Formula & Symmetry & Case & Functional & Volume [Å³/atom] & experimental value \\
\hline
Sb2S3 & P21/c & -1.6% (010) biaxial strain & r2SCAN+D3(BJ) & 25.5 & unstrained Sb2S3 (Pnma): volume = 24.37 Å³/atom (diffraction) \\
ordered In0.75Ga0.25P0.25As0.75 & P3m1 & - & r2SCAN+SOC & 26.3 & - \\